Computed values

Crystal; Symmetry; System; Method; Calculated electronic band gap [eV]; measured
GaN5O14; I-4; +1.5% biaxial strain in the (001) plane; HSE06@PBE; 3.87; -
AuK5CSe; R3m; -; PBE+D3(BJ); 0.00; -
potassium tantalum oxide K3TaO8; I-42m; +1.5% biaxial strain in the (001) plane, other dimensions held; r²SCAN; 3.92; -
GeS; -; atomically thin sheet; HSE06@PBE; 2.43; -
ordered Ga1.5Al0.5O3; R3; +1.5% uniaxial strain along [0001], other dimensions held; HSE06@PBE; 4.91; Ga1.5Al0.5O3 (alloy, monoclinic beta, C2/m): band gap 5.15 eV (film, XPS energy loss onset)
aluminum indium nitride AlIn2N3; Cmcm; -; HSE06@PBE; 1.54; -
NbOI2; C2; -; optB86b-vdW; 0.75; NbOI2 (C2): optical gap 1.74 eV (nanostructure, 100 nm, optical absorption)
anatase-type IrO2; -; -; PBEsol; 0.00; IrO2 (rutile, P42/mnm): band gap 0 eV (metallic, no gap)
calcium tungsten oxide Ca3WO6; P21/c; +0.8% biaxial strain in the (001) plane; PBE; 3.11; unstrained Ca3WO6 (P21/c): band gap 3.6 eV (powder, diffuse reflectance)
2H-WSe2; P63/mmc; +4.5% shear strain between [1-100] and [0001]; B3PW91; 1.78; unstrained WSe2 (layer-type, P63/mmc): band gap 1.2 eV
SnCdSSe; R3m; -; optB88-vdW; 0.27; -
ordered In0.5Ga0.5Se; -; atomically thin sheet, +2% biaxial strain in its plane; HSE06; 2.17; -
titanium gallium antimonide TiGaSb; Fdd2; +1.5% shear strain between [001] and [010]; PBEsol; 0.00; -
AuAg2Sb2; Aea2; -; PBE; 0.00; -
ordered WS1.25Te0.75; P3m1; -; PBE+D3(BJ); 0.00; -
ordered Cd0.8Hg0.2S; I-4m2; +4.5% shear strain between [100] and [001]; PBEsol0; 1.98; -
Li3PO4; I4/mmm; -; HSE06; 4.36; Li3PO4 (γ, Pnma): band gap 8.0 eV (single crystal)
matlockite (PbFCl); P4/nmm; -; PBE0@PBE; 5.20; optical gap 4.59 eV (single crystal, transmission edge)
Ti2N2O; Cmc21; -; PBEsol; 2.04; -
zinc-blende GaN; -; -; B3LYP; 3.02; band gap 3.3 eV (zincblende, low temperature)
intermetallic FePtNi6; P4/mmm; -1% biaxial strain in the (110) plane; PBEsol; 0.00; -
rutile SnO2; P42/mnm; +1.5% uniaxial strain along [001]; PBE0@PBE; 3.37; unstrained SnO2 (P42/mnm): band gap 3.6 eV (bulk)
iron gallium arsenide Fe6GaAs; P-6m2; spins ferromagnetic; PBE; 0.00; -
Zr2SiGe; Pmn21; -; PBE+rVV10L; 0.00; -